DFT results

With r2SCAN+rVV10, we obtain for potassium lithium tungstate (KLiWO4) (P63, hexagonal) a ΔE_f of -2.39 eV/atom.

Calculations on ThMg2 (Fd-3m, cubic) with r2SCAN yield a volume per atom of 26.1 Å^3/atom. Experimentally, it has a volume of 26.23 Å³/atom (diffraction).

Calculations on CaLuInO4 (Imma) with r2SCAN yield a volumetric mass density of 6.38 g cm⁻³, a decomposition energy (negative if stable) of 46 meV per atom and a crystal binding energy relative to isolated atoms of 5.81 eV/atom.

Calculations on SnO, doped with 10^17.5 cm⁻³ Tl, grown at 300 °C with anion share 1 with VASP (PBEsol with hybrid band edges) (remark: in holes, at the solubility limit) yield a log10 doping limit (cm⁻³) of 18.26.

With r2SCAN, we obtain for CaAuSi (010) (Imm2, orthorhombic) a work function of 3.17 eV.

Calculations on HfTa2BeB5 (C2, monoclinic) with r2SCAN yield a volumetric mass density of 11.61 g cm⁻³, a decomposition energy (negative if stable) of 22 meV per atom, a crystal binding energy relative to isolated atoms of 7.16 eV/atom and a D(E_F) of 0.20 per eV per atom.

With optB86b-vdW, we obtain for 6R-TaSe2 (R3m) a net magnetization of 0.00 μB per atom.

With r2SCAN, we obtain for orthorhombic Ag3Sn a net magnetization of 0.00 μB per atom.

With vdW-DF-cx, we obtain for BaHgI (R-3m, rhombohedral) a volume per atom of 38.2 Å^3/atom.

Calculations on bismuth tribromide (BiBr3) (C2/m, monoclinic) with optB86b-vdW yield a volume per atom of 35.4 Å^3/atom. Experiment gives BiBr3 (C2/m) a volume of 36.37 Å³/atom (diffraction).

Calculations on OV⁰ (3C-SiC host, strain in %: +0.5, +0.5, −1.5) with VASP (PBE, k-mesh) yield a zero-phonon line energy of 1.010 eV, a Huang-Rhys factor S of 1.13 and a τ_rad of 77.9 ns.

With r2SCAN+rVV10, we obtain for Ba2Bi2O5 (C2/c, monoclinic) a net magnetization of 0.00 μB per atom.

With r2SCAN+rVV10, we obtain for Pd8AuBi (P4/m, tetragonal) a volumetric mass density of 13.25 g cm⁻³, a decomposition energy (negative if stable) of 4 meV per atom, a crystal binding energy relative to isolated atoms of 4.34 eV/atom and a D(E_F) of 0.66 per eV per atom.

Calculations on K2Zn(SO3)2 (R-3m, rhombohedral) with r2SCAN yield a net magnetization of 0.00 μB per atom.

Calculations on ScNi2 (Fd-3m) with r2SCAN yield a volume per atom of 13.4 Å^3/atom. Experiment gives it a volume of 13.84 Å³/atom (diffraction).

With PBEsol, we obtain for defect chalcopyrite zinc aluminum telluride a volumetric mass density of 5.00 g cm⁻³. Experiment gives it a density of 4.95 g/cm³ (defect chalcopyrite, structure assignment uncertain).

Calculations on LaZn3P3 (Pnma) with r2SCAN+rVV10 yield a net magnetization of 0.00 μB per atom.

Calculations on Si: silicon with 2 O and 1 Si added, structure df7f1d with our DFT code (PBEsol) yield an E − E_start of 0.38 eV.

Calculations on the (10-11) surface plane of lutecium (Lu) (P63/mmc, hexagonal) with PBE yield a surface energy of 1.11 J/m2.

Calculations on MgMoB4 (P6/mmm, hexagonal) with PET-OMat, on slabs that it relaxed and DFT didn't yield a Wulff-averaged surface energy from slabs optimized solely with a machine-learned force field of 1.74 J/m2, an area fraction of the dominant facet family in the Wulff shape (slabs relaxed by MLIP only) of 75 %, a Wulff shape flatness (slabs relaxed with an MLIP only) of 1.57, an equilibrium crystal shape (ECS) elongation from MLIP-only slab relaxations of 1 and an equilibrium morphology sphericity from slabs optimized solely with a machine learning force field of 0.89.

Calculations on ZnAl8As9 (P3m1, trigonal) with r2SCAN yield a ΔE_f of -0.55 eV/atom.

Calculations on Hg4In3Ga5S16 (I-4, tetragonal) with r2SCAN yield a volume per atom of 24.3 Å^3/atom.

With VASP (PBEsol with hybrid band edges), we obtain for AlSb, doped with 10^19.88 cm⁻³ Cd, grown at 700 °C with anion share 0.9 a log10 of the free hole concentration p in cm⁻³ of 19.59, a log10 of the compensating charge concentration in cm⁻³ of 19.11 and a supersaturation (μ − μ_sat) of 0.138 eV.

Calculations on GaN: GaN with 1 O and 3 H added, and 1 Ga and 1 N removed, in charge state +1, structure fb8a50 with r2SCAN yield an E − E_start of -0.84 eV.

Calculations on AlN: AlN with 1 C and 2 O added, and 2 N removed, structure c5cc3f with our DFT code (PBEsol) yield an E − E_start of -0.45 eV.

Calculations on WSi (P4/nmm, tetragonal) with PBE yield a volume per atom of 14.2 Å^3/atom.

Calculations on GaSe:Be (N_Be = 10^16.5 cm⁻³, T_growth = 900 °C, anion share = 0) with VASP (PBEsol with hybrid band edges) yield a log10 of the compensating charge concentration in cm⁻³ of 17.56 and a supersaturation (μ − μ_sat) of -0.697 eV.

With PBE, we obtain for L10 NiZn (101) (spin polarization neglected) a work function of 4.76 eV.

Calculations on RbTlO2 (P63/mmc, hexagonal) with HSE06 yield a calculated band gap of 2.13 eV.

Calculations on the TiN/HfO2 (1.8 nm)/SiO2 (0.7 nm) stack with 1 Ti in the cap plane, 3 vacancies in the oxygen plane and 4 vacancies in the contact plane with our DFT code (r2SCAN) yield a threshold voltage of -0.374 V, a log10(J_G) of -1.06 A/cm² and a Φ_m,eff of 3.83 eV.

With rev-vdW-DF2, we obtain for lutetium oxide iodide (LuOI) (P4/nmm, tetragonal) a volumetric mass density of 7.74 g cm⁻³.

Calculations on SnO grown in a hydrogen ambient (10^−3 bar, 700 °C, anion share 1) with In at a doping level of 10^19.8 cm⁻³ with VASP (PBEsol) (remark: hydrogen from H2 or its compound with the anion, whichever gives it the lower chemical potential) yield a log10 of the free hole concentration p in cm⁻³ of 19.87, an acceptor level E_A of 0.0606 eV and a supersaturation (μ − μ_sat) of -0.0331 eV.